{"formula": "Au4V", "sg": "#12", "xc": "r²SCAN", "unit-cell edge length a [Å]": 9.200, "b lattice parameter [Å]": 3.991, "unit cell dimension c [Å]": 6.521, "density [g cm⁻³]": 16.38, "mean nearest-neighbour (NN) spacing [Å]": 2.831, "lattice parameter β (conventional cell) [degrees]": 134.7}
{"formula": "WC-type NbN", "sg": "P-6m2", "xc": "GGA-PBEsol", "average volume per atom [A^3/atom]": 10.6, "observed": "volume = 10.44 Å³/atom (diffraction)"}